Computed values

r2SCAN meta-GGA run on Rb3K3TeS2Se3 (space group R3) finished: V/N = 37 A^3/atom
DFT (PBEsol) run on FrCsAg2Te2 (space group P-3m1) finished: V/N = 37 A^3/atom
r2SCAN meta-GGA run on Zr3ScV4Ge4 (space group I4mm) finished: V/N = 17 A^3/atom
MACE-MPA-0 (machine-learned potential) run on YMnPb (space group P6_3/mmc) finished: V/N = 23 A^3/atom
r2SCAN meta-GGA run on ZrVSi2O7 (space group C2) finished: V/N = 12 A^3/atom
r²SCAN+D3(BJ) run on silicon ditelluride (space group Ibam), ε_biax = -0.75% in the (001) plane finished: V/N = 34 A^3/atom
DFT (PBEsol) run on K2HfF4Cl2 (space group C2/m) finished: V/N = 20 A^3/atom
DFT-LDA run on TiIr (space group P4/mmm) finished: V/N = 14 A^3/atom [lab value: volume = 15.21 Å³/atom (diffraction)]
GFN1-xTB (tight binding) run on CuPt-ordered InGaP2 (space group R3m) finished: V/N = 24 A^3/atom
DFT (PBEsol) run on Ti3FeRh2 (space group P4/mmm) finished: V/N = 14 A^3/atom
PET-OMAD-S (machine-learned potential) run on ScZrSnN (space group P-3m1) finished: V/N = 17 A^3/atom
MACE-MPA-0 (machine-learned potential) run on ZrTiAs (space group I4/mmm), P = 15 GPa finished: V/N = 16 A^3/atom
r2SCAN meta-GGA run on ZrTaAg (space group P4/nmm) finished: V/N = 19 A^3/atom
DFT (PBEsol) run on HfPt2Au (space group I4/mmm), ε_biax = +0.5% in the (001) plane finished: V/N = 16 A^3/atom
MACE-MPA-0 (machine-learned potential) run on LaNiRuSi2 (space group I-4m2) finished: V/N = 17 A^3/atom
DFT (PBEsol) run on SbTaO4 (space group Cmc2_1) finished: V/N = 14 A^3/atom [lab value: SbTaO4 (Pnna): volume = 13.37 Å³/atom (diffraction)]